Simulation summary

With PBEsol, we obtain for Sr3SiCl2 [Immm, No. 71] (remark: doubtful: it relaxed to a cell whose proportions differ from the given one's by over 8%) a cell volume per atom of 29.8 Å³ per atom.
With PBEsol, we obtain for KTaF6 [R-3] a cell volume per atom of 23.6 Å³ per atom.
Calculations on Cu2ZnSiS2Te2 [C2, No. 5] (ε_biax = +0.75% in the (001) plane) with SCAN+rVV10 yield a cell volume per atom of 21.6 Å³ per atom.
Calculations on SrCu2O2 [I4_1/amd, No. 141] (ε_biax = +1% in the (001) plane) with PBEsol yield a cell volume per atom of 14.5 Å³ per atom.
Calculations on As2OS2 [P1, No. 1] with SevenNet-0+D3(BJ) (machine-learned potential) yield a cell volume per atom of 19.7 Å³ per atom.
With PBEsol, we obtain for cesium hexafluoroiodate(V) [R-3, No. 148] a cell volume per atom of 19.6 Å³ per atom.
Calculations on 1T-palladium diselenide (at 1 gigapascals) with r²SCAN+D3(BJ) yield a cell volume per atom of 19.4 Å³ per atom. In the lab, PdSe2 (Pbca) at ambient pressure shows a volume of 21.20 Å³/atom (diffraction).
Calculations on ScPt2Cu [I4/mmm] with HSE06 yield a cell volume per atom of 15.3 Å³ per atom.
With PBEsol, we obtain for HgZn4STe4 [R3m] (+1% uniaxial strain along [1-100]) a cell volume per atom of 27.4 Å³ per atom.
With PET-MAD-S 1.6 (machine-learned potential), we obtain for bismuth oxytelluride [I4/mmm, No. 139] (uniaxial [001] strain of +1%) a cell volume per atom of 20.4 Å³ per atom.
With HSE06, we obtain for rhombohedral BiFeO3 [R3c] a cell volume per atom of 12.6 Å³ per atom. Measurements on it find a volume of 12.48 Å³/atom (diffraction).
With r²SCAN, we obtain for BaSrNF [R3m, No. 160] a cell volume per atom of 20.7 Å³ per atom.